Crystal & Space group & Case & Theory & Remark & Result & experiment \\
\hline
ordered In0.8Al0.2Sb & F222 & - & HSE06 & - & computed widest gap near the Fermi level 0.616 eV; computed gap between filled and empty levels 0.616 eV & - \\
Fe5Ag4Ni & Pmmm & - & HSE06 & - & computed band gap 0.0 eV & - \\
TaPtSe3Te & Cm & sheet, 2 layers & HSE06+D3(BJ) & - & computed band gap 0.0 eV & - \\
CsRbPtC2 (11-20) surface & P3m1 & d_slab = 11.0 Å & LDA & - & computed band gap 0.9 eV & - \\
Ta2VW3 (1 1 0) surface & P4/mmm & d_slab = 6.7 Å & PBEsol & - & work function 4.9 eV & - \\
Li2CdGeS4 (0 1 0) surface & Pmn2_1 & d_slab = 13.6 Å & r2SCAN & - & electron affinity 3.3 eV & - \\
TaNbSi & - & (110) film, film thickness ca. 9 Å, Miller indices {112} in the underlying tetragonal lattice, Hf substitution at the outermost Ta positions & PBEsol & - & mean distance to the nearest neighbour 2.591 Å; height between the outermost atoms 7.631 Å; distance from a replaced site to the nearest atom of the rest of the film 2.652 Å & - \\
MnNiS4 & - & sheet & HISS & - & largest spin moment on one atom 3.471 μB & - \\
Hf2TiMoN2 & Amm2 & C substituting for N (next to 4 Hf, 1 Mo and 1 Ti), 1 in 8 & r2SCAN & - & density of states within about 0.4 eV of the Fermi level 0.493 states/eV per atom & - \\
FrAgSnF6 & P312 & - & r2SCAN & - & elastic constant C44 9.54 GPa; Poisson's ratio (Hill average) 0.400; longitudinal speed of sound in a polycrystal 2.466 km/s; transverse speed of sound in a polycrystal 1.005 km/s; elastic Debye temperature 120.1 K & - \\
ScF3 & R-3c & - & DD-RSH-CAM & - & computed widest gap near the Fermi level 13.85 eV; computed gap between filled and empty levels 13.85 eV & - \\
Ti5NbSb2 & P-4m2 & - & r2SCAN & - & volume 18 Å³/atom & - \\
MoNiB2 & P21/m & neutral C interstitial, 32-atom cell, from the pure elements & PBEsol & - & defect formation energy 3.3 eV & - \\
V3WMn4 & Pmmm & neutral vacancy on the vanadium sublattice (v(V)) (14-fold site), 32-atom supercell, referenced to the pure elements & PBEsol & - & defect formation energy 3.3 eV & - \\
KGeF2Cl & P2_1/m & neutral vacancy on the F sublattice (V(F)), 40-atom supercell & r2SCAN & - & mean outward shift of the defect site's first shell of neighbours 0.322 Å; largest shift of a host atom 0.642 Å & - \\
BaCu4P2 (1 1 0) surface & C2/m & d_slab = 3.8 Å & LDA & - & surface energy 1.4 J/m2 & - \\
Ta4FePt & P4/mcc & neutral vacancy on the Pt sublattice (V(Pt)), 24-atom supercell & r2SCAN & - & density of states within about 0.4 eV of the Fermi level 0.948 states/eV per atom & - \\
BaCaCdSb2 (1 0 0) surface & Cmc2_1 & d_slab = 9.4 Å & PBEsol & - & electron affinity 3.0 eV & - \\
V5Pd7 & C2/m & - & r2SCAN & - & density of states within about 0.4 eV of the Fermi level 0.946 states/eV per atom & - \\
Ti3Co2Cu3 & P-62m & - & r2SCAN & - & density of states within about 0.4 eV of the Fermi level 0.629 states/eV per atom & - \\
Sr2PdSn3 & Fmmm & Pt at the Pd position (Pt(Pd)), site fraction 1/4 & HSE06 & - & substitution energy -0.1 eV & - \\
SrLa2Mg3Pd6Hg3 & F222 & - & HSE06 & doubtful: it includes the strain energy of another functional's geometry & energy of mixing from SrMgPd2Hg and LaMgPd2Hg in the I-4m2 structure 6.469 meV/atom & - \\
SrY2O4 & Fd-3m & Lu at the Y position (Lu(Y)), site fraction 1/8 & LDA & - & computed widest gap near the Fermi level 3.494 eV; computed gap between filled and empty levels 3.494 eV & undoped SrY2O4 (Pnma): band gap 6.1 eV (vacuum-ultraviolet reflectance) \\
Ni2Zn3Sn2 & P63/mmc & neutral Ni vacancy (8-fold site), 42-atom cell & HSE06 & - & density of states within about 0.4 eV of the Fermi level 0.230 states/eV per atom & - \\